Compound & Space group & Theory & Volume [Å³ per atom] & lab value \\
\hline
In5PAs4 & R3m & r²SCAN & 28 & - \\
Sn2SiGe & P-4m2 & PET-MAD-S 1.6 (machine-learned potential) & 28 & - \\
Ga4SbP3 & P-43m & r²SCAN & 22 & - \\
CoCdAs & P4/nmm & MACE-MPA-0 (machine-learned potential) & 17 & - \\
InSb-I & - & GGA-PBE & 37 & volume 34.12 Å³/atom (diffraction) \\
HfMoN2 & P-6m2 & PET-MAD-S 1.6 (machine-learned potential) & 11 & - \\
Ni3Cu3Se5S & P3m1 & SevenNet-l3i5 (machine-learned potential) & 18 & - \\
Co3Ti3SiGe2 & P-6 & AM05 & 13 & - \\
RuRh2Co2 & I4/mmm & GGA-PBEsol & 12 & - \\
Ba2ZrRuO6 & Fm-3m & GGA-PBEsol & 14 & - \\
zinc-blende BeSe & F-43m & optB88-vdW & 17 & - \\
InTlTe5 & I-4 & GGA-PBEsol & 33 & - \\
Al3P2As & P3m1 & GGA-PBEsol & 21 & - \\
awaruite (Ni3Fe) & - & EAM (force field) & 10 & volume 11.14 Å³/atom (diffraction) \\
PdCdLi2 & Fm-3m & GGA-PBEsol & 15 & - \\
Mg3ZnCd2S3Se3 & Cm & PET-MAD-S 1.6 (machine-learned potential) & 25 & - \\
Si2GeC & P-4m2 & GGA-PBE & 15 & - \\
Al3In2ScN6 & P31m & PET-OMAD-S (machine-learned potential) & 13 & - \\
fcc Li & - & DFT-LDA & 19 & volume 21.35 Å³/atom (diffraction) \\
Al2Sc3YN6 & Pm & PET-MAD-S 1.6 (machine-learned potential) & 12 & - \\
VTiTa2O8 & Cm & DFT-LDA & 12 & - \\
cubic PtK2Br6 & - & r²SCAN & 31 & volume 30.80 Å³/atom (diffraction) \\
α-Sn & Fd-3m & PET-MAD-S 1.6 (machine-learned potential) & 36 & volume 34.19 Å³/atom (diffraction) \\
SnSi3 & C2/m & r²SCAN & 23 & - \\
Cd5Se2Te3 & Cm & GGA-PBE & 34 & - \\
Ti & Fm-3m & GGA-PBE & 17 & Ti (P63/mmc): volume 17.64 Å³/atom (diffraction) \\
tetragonal FeTe & - & rev-vdW-DF2 & 21 & FeTe (P63/mmc): volume 17.67 Å³/atom (diffraction) \\
In4P2AsSb & Pmm2 & PET-MAD-S 1.6+D3(BJ) (machine-learned potential) & 28 & - \\
Zr3Si3N8 & Pm & PET-MAD-S 1.6 (machine-learned potential) & 13 & - \\
TiSi & Cmmm & DFT-LDA & 14 & - \\
WZnCaSrO6 & Pc & vdW-DF-C09 & 12 & - \\
GaAlInAs3 & C222_1 & AM05 & 25 & - \\